{"compound": "hexagonal diamond silicon", "method": "PBE0@PBE", "theoretical band gap [eV]": 1.62, "measured": "optical gap = 1.2 eV (4H, single crystal)"}
{"compound": "ordered Al0.25Ga0.75Sb", "space_group": "P-43m", "method": "PBE+D3", "theoretical band gap [eV]": 0.22}
{"compound": "K2ReI3Cl3", "space_group": "Fmm2", "method": "RPBE", "theoretical band gap [eV]": 0.82}
{"compound": "Cd3Br4Cl2", "space_group": "P-1", "method": "PBEsol+D3", "theoretical band gap [eV]": 2.74}
{"compound": "B2NP", "space_group": "R3m", "system": "(11-20)-oriented surface, t_film = 8.6 Å", "method": "rSCAN", "theoretical band gap [eV]": 0.58}
{"compound": "ordered GaTe0.5Se0.5", "space_group": "P63mc", "method": "HSE06@PBE", "theoretical band gap [eV]": 0.87, "measured": "GaTe0.5Se0.5 (alloy, monoclinic, C2/m): band gap = 1.8 eV (nanostructure, photoluminescence)"}
{"compound": "NiPtSe2", "space_group": "R3m", "system": "two-dimensional (2D) nanosheet, 2 ML", "method": "PBE+D3(BJ)", "theoretical band gap [eV]": 0.00}
{"compound": "AgAu", "space_group": "R-3m", "system": "(11-20)-oriented surface, t_film = 7.3 Å", "method": "PBE", "theoretical band gap [eV]": 0.00}
{"compound": "YKS2", "space_group": "R-3m", "system": "(11-20)-oriented surface, t_film = 8.1 Å", "method": "HSE06", "theoretical band gap [eV]": 3.54, "measured": "YKS2 (R-3m): band gap = 4.01 eV (doped, band edge in photoluminescence excitation)"}
{"compound": "SnGeSe2", "space_group": "Pmc21", "method": "HSE06@PBE", "theoretical band gap [eV]": 0.99}
{"compound": "Al2Ni3Be", "system": "slab model of the (010) surface, around 12 Å thick, {110} surface in the parent cubic setting, substitutional Si on the outermost Al sites", "method": "PBE", "theoretical band gap [eV]": 0.00}
{"compound": "AlInGa2Sb3As", "space_group": "Pm", "method": "HSE06", "remark": "doubtful: the step to a band edge, which was taken from another method's bands, may not hold here", "theoretical band gap [eV]": 0.00}